## HfZrW$_2$Mo$_2$ intermetallic (No. 44), biaxially strained by +0.75% in the (001) plane
PET-MAD-S 1.6 (machine-learned potential) results
volume: 18 Å^3/atom

## RhNiCu intermetallic (No. 156)
SevenNet-0 (machine-learned potential) results
volume: 13 Å^3/atom

## perovskite NaO$_3$Sb, Pna2_1 starting structure
PBEsol results
volume: 11 Å^3/atom
experimental value: volume 11.21 Å³/atom (diffraction)

## ZrS2 (P-3m1)
LDA results
volume: 21 Å^3/atom